Crystal & Theory & Volume [Å³ per atom] & experiment \\
\hline
hcp cadmium metal & PET-OMat-S (machine-learned potential) & 22.7 & volume = 21.59 Å³/atom (diffraction) \\